DFT results

## Cu$_4$Sc$_4$Se$_7$S (space group Imm2, orthorhombic)
HSE results
calculated band gap: 2.23 eV

## Sr$_2$Cu$_2$Cr$_2$TeS$_5$ (space group Pm, monoclinic)
GW (G0W0@r²SCAN) results
calculated band gap: 1.24 eV

## ScZrNO2 (space group Imma)
HSE results
calculated band gap: 1.29 eV

## SrPbO$_2$ (space group P$\bar{3}$m1, trigonal), using the BaSrO$_2$ cell parameters
DSH results
calculated band gap: 2.35 eV

## TiWCo$_3$ (space group Cc, monoclinic)
HISS results
calculated band gap: 0.00 eV

## Al$_2$Ti$_2$O$_7$ (space group C2/m, monoclinic)
HSE results
calculated band gap: 4.61 eV

## Hf$_6$Co$_4$Cu$_5$Au (space group Amm2, orthorhombic), pressurized to 8 GPa
r²SCAN results
calculated band gap: 0.00 eV

## HgMn$_2$Zn$_2$STe$_4$ (space group P1, triclinic)
HSE results
calculated band gap: 1.40 eV

## CsRbSb2O5 (space group P1)
DD-r²SCANH results
calculated band gap: 5.78 eV

## PbZn$_4$S$_2$Te$_3$ (space group Cm, monoclinic)
LAK results
calculated band gap: 1.85 eV

## Hf$_6$Bi$_2$As (space group P$\bar{6}$2m, hexagonal), using the Hf$_6$Sb$_2$As cell parameters
r²SCAN+SOC results
calculated band gap: 0.00 eV

## Pd$_2$SnS$_6$ (space group C2/m, monoclinic)
HSE06+D3(BJ) results
calculated band gap: 0.85 eV

## Sr$_2$FeZnO$_6$ (space group Fm$\bar{3}$m, cubic), pressurized to 3 GPa
HSE results
calculated band gap: 0.00 eV

## SrAg$_2$S$_2$ (space group I4$_1$/amd, tetragonal), +1.5% [100] uniaxial strain, lateral dimensions fixed
r²SCAN results
calculated band gap: 2.50 eV

## vanadium(III) iodide, freestanding sheet
HSE results
remark: doubtful: the cells may be in different spin or electronic states, so their differences needn't come from the stated change
calculated band gap: 0.00 eV

## indium(II) selenide (space group I4/mmm, tetragonal), (001)-plane biaxial strain: -0.5%
GGA-PBEsol results
calculated band gap: 0.00 eV
measured: unstrained InSe (layered bulk crystal, polytype not specified, R3m): band gap = 1.35 eV (optical transmission)